{"compound": "orthorhombic ordered In0.5Ga0.5S0.5Te0.5", "space_group": "Ima2, No. 46", "system": "at 4.5 GPa", "method": "MGGAC", "calculated smallest direct gap [eV]": 0.359}
{"compound": "orthorhombic ordered Cs0.2Na0.8Cl", "space_group": "Immm, No. 71", "method": "HSE", "calculated energy gap [eV]": 5.86}
{"compound": "hexagonal Co3FeSc2", "space_group": "P63/mmc, No. 194", "method": "SevenNet-l3i5 (machine-learned potential)", "Hill-averaged shear modulus G_H [GPa]": 37.16, "VRH Young's modulus [GPa]": 100.9, "second-order elastic constant C11 [GPa]": 177.6, "second-order elastic constant C12 [GPa]": 97.34, "second-order elastic constant C13 [GPa]": 82.66, "second-order elastic constant C33 [GPa]": 187.0}
{"compound": "orthorhombic CdCu2Nd2", "space_group": "Immm, No. 71", "method": "SCAN+rVV10", "remark": "doubtful: it includes the strain energy of another functional's geometry", "formation energy [eV per atom]": -0.25}
{"compound": "face-centered cubic argon", "method": "vdW-DF3-opt2", "V/N [Å³ per atom]": 35.3}
{"compound": "tetragonal GeOs2PY", "space_group": "I4mm, No. 107", "method": "HISS", "V/N [Å³ per atom]": 16.4}
{"compound": "Heusler Co2GaMn", "system": "+1.2% biaxial strain in the (001) plane", "method": "PET-OMat-S (machine-learned potential)", "V/N [Å³ per atom]": 11.6}
{"compound": "tetragonal carbon disulphide (CS2)", "space_group": "P42/mnm, No. 136", "system": "at 1.5 GPa", "method": "r2SCAN+rVV10", "calculated smallest direct gap [eV]": 2.768}
{"compound": "hexagonal Ge6HfNi6", "space_group": "P6/mmm, No. 191", "method": "GAM", "V/N [Å³ per atom]": 13.1}
{"compound": "Nb6Fe7", "space_group": "R-3m", "system": "at 4 GPa", "method": "PET-OMat-S (machine-learned potential)", "V/N [Å³ per atom]": 13.8}
{"compound": "cubic AsBi2Mg6N", "space_group": "Fm-3m, No. 225", "method": "GGA-PBEsol", "formation energy [eV per atom]": -0.48}
{"compound": "cubic uranium trialuminide (UAl3)", "space_group": "Pm-3m, No. 221", "system": "+1.5% uniaxial strain along [001]", "measured": "unstrained UAl3 (Pm-3m): volume 19.23 Å³/atom (diffraction)", "method": "HSE", "remark": "not the ground state", "V/N [Å³ per atom]": 20.1}